Simulation summary

IrHf2VO8 (Cmm2)
functional: DFT-LDA
remark: doubtful: the gap is so narrow that the bands may be crossed or inverted
theoretical smallest direct gap: 0.148 eV

clausthalite (PbSe)
functional: r2SCAN meta-GGA
volume: 29 Å³ per atom
measured: volume 28.71 Å³/atom (diffraction)

KNbO3 (Amm2), +1.5% shear strain between [001] and [010]
functional: DFT (PBE)
static permittivity: 341
measured: unstrained KNbO3 (Amm2): static permittivity 700 (293 K, approximate value)

LaSc (P4/mmm), +2% biaxial strain in the (001) plane
functional: DFT (PBEsol)
volume: 29 Å³ per atom

HfWO5 (Pmma), at 2.5 GPa
functional: DFT (PBEsol)
lowest optical phonon at the zone centre (negative if imaginary): -207.9 cm⁻¹

alpha-Ti (P6₃/mmc)
functional: GFN1-xTB (tight binding)
volume: 18 Å³ per atom
measured: volume 17.66 Å³/atom (diffraction)

O₇Pb₂Sb₂ (Fd3̄m), +2% uniaxial strain along [110]
functional: PET-OMAD-S (machine-learned potential)
energy relative to the unstrained cell: 2.925 meV/atom
uniaxial stress, positive in tension: 3.292 GPa

Mn₂SeTe (P3m1)
functional: DFT (PBE)
remark: not the ground state; doubtful
density of states within about 0.2 eV of the Fermi level: 0.282 states/eV per atom
spin polarisation near the Fermi level: -40.28 %